When scandium rhodium boride (Sc3Rh5B2) in P4/mbm, no. 127 is calculated with r2SCAN, the bulk modulus is 189 GPa.
When a v_O⁰ center in calcium lead titanium oxide (CaPbTi2O6) in Amm2, no. 38 (O-rich) is calculated with r2SCAN, the formation energy is 5.0 eV.
When radium strontium titanium oxide (Ra3SrTi4O12) in I4mm, no. 107 is calculated with r²SCAN+rVV10, the magnetic moment is 0.0 μB/atom.
We ran r2SCAN on a (21-30) slab of intermetallic Nb2PdAl3 in P63/mmc, no. 194 and found that its surface energy is 2.2 J/m2.
When a (0001) slab of intermetallic Ba2PtAl in R3m, no. 160 is calculated with r²SCAN+rVV10, the surface energy is 0.3 J/m2.
We ran HSE06 on copper zirconium chloride (Cu2ZrCl6) in P1, no. 1 and found that its theoretical band gap is 3.0 eV.
We ran r²SCAN+rVV10 on titanium tantalum selenide (TiTaSe) in P4/nmm, no. 129 (without spin polarization) and found that its formation energy is -0.5 eV/atom.
We ran r2SCAN on zinc beryllium ruthenium sulfide (Zn7Be8RuS16) in P1, no. 1 and found that its density is 3.49 g/cm³, its energy above competing phases is 127 meV/atom and its cohesive energy is 3.88 eV/atom.
We ran r²SCAN, with faces that a learned potential relaxed and DFT didn't on vanadium boride (V2B) in I4/mcm, no. 140 and found that its formation energy of a 5 nm particle, from slabs that a learned potential relaxed and DFT didn't is -0.312 eV per atom.
We ran r²SCAN+D4 on TiTe3 in P21/m and found that its bulk modulus is 31 GPa.
When strontium dihydroxide (Sr(OH)2) in Pnma, no. 62 is calculated with HSE06+D3, the volume is 11 Å³/atom.
When α-cesium orthomolybdate in Pnma, no. 62 is calculated with HSE06, the theoretical least direct gap is 6.19 eV.
We ran r²SCAN+rVV10 on zirconium telluride (Zr5Te4) in I4/m, no. 87 and found that its volume is 25 Å³/atom. Experimentally, it has a volume of 24.74 Å³/atom (293 K, diffraction).
When a (1 1 -2) slab of scandium titanium nitride (ScTi2N2) in C2/m, no. 12 is calculated with r2SCAN, the surface energy is 1.6 J/m2.
We ran HSE06 on Ag16Y15SbSe32 in P1, no. 1 and found that its magnetic moment is 0.0 μB/atom.
We ran the single-layer tool (HSE06, on r²SCAN+D4's structure) on tungstyl chloride (WO2Cl2) in Pmc21, no. 26 and found that its band gap of a free layer in HSE06 is 3.32 eV.